DFT results

According to HSE06, Sc6ZrNb (space group No. 25) has a calculated VBM–CBM gap of 0.0 eV.

At the HSE06+D3 level, mercurous iodide (HgI) (space group No. 139) (biaxially strained by -2% in the (001) plane) shows a calculated VBM–CBM gap of 2.3 eV. Experimentally, HgI (I4/mmm) has a band gap of 2.37 eV (at 300 K, by optical absorption, on a single crystal).

At the HSE06+D3 level, Sn3SiS4Se4 (space group No. 10) (+1.5% (100) biaxial strain, out-of-plane dimension fixed) shows a calculated VBM–CBM gap of 1.5 eV.

At the r2SCAN+rVV10 level, IrNi3Cu2 (space group P-3m1) shows a calculated VBM–CBM gap of 0.0 eV.

At the PBEsol+SOC level, FeCoSi (space group No. 156) shows a calculated VBM–CBM gap of 0.0 eV.

At the r2SCAN level, Pb2Hg3ZnS6 (space group No. 156) shows a calculated VBM–CBM gap of 0.9 eV.

At the rMS-RPBEl level, CV2 (space group No. 164) ([0001] axis strained by +2.4%, remaining dimensions unchanged) shows a calculated VBM–CBM gap of 0.0 eV. As measured, unstrained VC0.5 (alloy, orthorhombic, Pbcn) has a band gap of 0 eV (a metal, no gap).

According to GW (G₀W₀@r2SCAN), orthorhombic molybdenum hexafluoride (-0.75% [001] uniaxial strain) has a calculated VBM–CBM gap of 7.6 eV.

According to HSE06, calcium disulfide (CaS2) (space group No. 15) has a calculated VBM–CBM gap of 2.4 eV.

At the revPBE0 level, NaLiMgZrSe4 (space group No. 10) (-1.5% [100] uniaxial strain) shows a calculated VBM–CBM gap of 2.0 eV.

At the r2SCAN level, HfTa2Fe3 (space group No. 123) (with the lattice vectors of NbTa2Fe3) shows a calculated VBM–CBM gap of 0.0 eV.

At the HSE12s level, RuNi2Al3 (space group No. 123) shows a calculated VBM–CBM gap of 0.0 eV.

At the optB88-vdW level, Ge2SbTe2Se (space group No. 6) shows a calculated VBM–CBM gap of 0.0 eV.

At the BEEF-vdW level, Hf3Au3Zn3Al2Ga (space group P-1) shows a calculated VBM–CBM gap of 0.0 eV.

At the PBEsol level, NbV5 (space group No. 65) (biaxially strained by -0.5% in the (001) plane) shows a calculated VBM–CBM gap of 0.0 eV.

At the HSE06 level, CeNi2In (space group No. 225) shows a calculated VBM–CBM gap of 0.0 eV.

According to GW (G₀W₀@r2SCAN), C10H12Br2CuN4O2 (space group No. 2) (at 2 gigapascals) has a calculated VBM–CBM gap of 3.1 eV.

At the B3LYP level, delafossite copper gallium oxide shows a calculated VBM–CBM gap of 2.9 eV. When it is measured, the band gap is 2.55 eV (powder, optical absorption).

According to PBEsol+SOC, Co2Ni9As (space group No. 123) (biaxially strained by -2.4% in the (001) plane) has a calculated VBM–CBM gap of 0.0 eV.

At the GW (G₀W₀@HSE06) level, carbon diselenide (CSe2) (space group No. 136) shows a calculated VBM–CBM gap of 4.5 eV.

At the r2SCANh level, AgAlSiTe2Se2 (space group No. 1) shows a calculated VBM–CBM gap of 2.4 eV.

At the r2SCAN+rVV10 level, Sr2CoZnO2Se2 (space group No. 156) shows a calculated VBM–CBM gap of 1.0 eV.

At the HSE06 level, zirconium germanate (ZrGeO4) (space group No. 8) shows a calculated VBM–CBM gap of 4.8 eV.

At the r2SCAN+D3(BJ)-ATM+SOC level, xenon (Xe) (space group No. 194) (at 1.5 gigapascals) shows a calculated VBM–CBM gap of 6.6 eV. Experiment gives Xe (Fm-3m) at ambient pressure a band gap of 9.33 eV (limit of the j=3/2 exciton series).